DFT results

[DFT-HSE06] AlGa₃N₄ [R3m], ε = +1.6% along [112̄0], all other strain components zero: calculated band gap = 3.30 eV; vs lab value: AlGa3N4 (alloy, P63mc): band gap = 3.95 eV (film, 106 nm, 300 K, spectroscopic ellipsometry)
[DFT-HSE06] NaAlI4 [I-4], on the lattice of CuAlI4: calculated band gap = 4.76 eV
[DFT-HSE06] La2OSe2 [Ibam]: calculated band gap = 1.48 eV
[GW (G0W0 from PBEsol)] fcc calcium, +3% strain applied along the [111] axis: calculated band gap = 0.00 eV; vs lab value: unstrained Ca (fcc, Fm-3m): band gap = 0 eV (a metal, no gap)
[DFT-r2SCAN] Y2Ni2Ga [Immm], +1.5% biaxial strain in the (001) plane, other dimensions held: calculated band gap = 0.00 eV
[r2SCAN+D4] Zn₂Mg₃Se₅ [C2/m]: calculated band gap = 0.91 eV
[GW (G0W0 from r2SCAN)] Hf₂SnSiO₈ [Cmmm]: calculated band gap = 3.99 eV
[optB86b-vdW] cadmium diphosphide [Pna2₁], (001) biaxial strain, ε = -2.4%: calculated band gap = 1.35 eV; vs lab value: unstrained CdP2 (P43212): band gap = 2.02 eV (single crystal, 293 K)
[DFT-r2SCAN] CdBiO2Cl [P21/m]: calculated band gap = 3.45 eV
[DFT-HSE06] CuAuRb₂Te₂ [P6̄m2]: calculated band gap = 0.34 eV
[HISS] Ru₂LaBGe₂ [P4/mmm]: calculated band gap = 0.00 eV
[DD-RSH-CAM] Al₃GaN₄ [P4̄3m], external pressure of 5 GPa: calculated band gap = 5.46 eV; vs lab value: Al0.75Ga0.25N (alloy, wurtzite, P63mc): band gap = 5.25 eV (film, 300 K, deep-UV photoluminescence)
[HSE12] InCu₂Mg₃ [P4/mmm]: calculated band gap = 0.00 eV
[DFT-HSE06] MgPd2Cd [Fm-3m]: calculated band gap = 0.00 eV
[vdW-DF3-opt2] PtCoO2 [R-3m], at 5 GPa: calculated band gap = 0.00 eV; vs lab value: PtCoO2 (delafossite 3R, R-3m) at ambient pressure: band gap = 0 eV (metallic, no gap)
[WC] ZnPt₂Rh [P4/mmm]: calculated band gap = 0.00 eV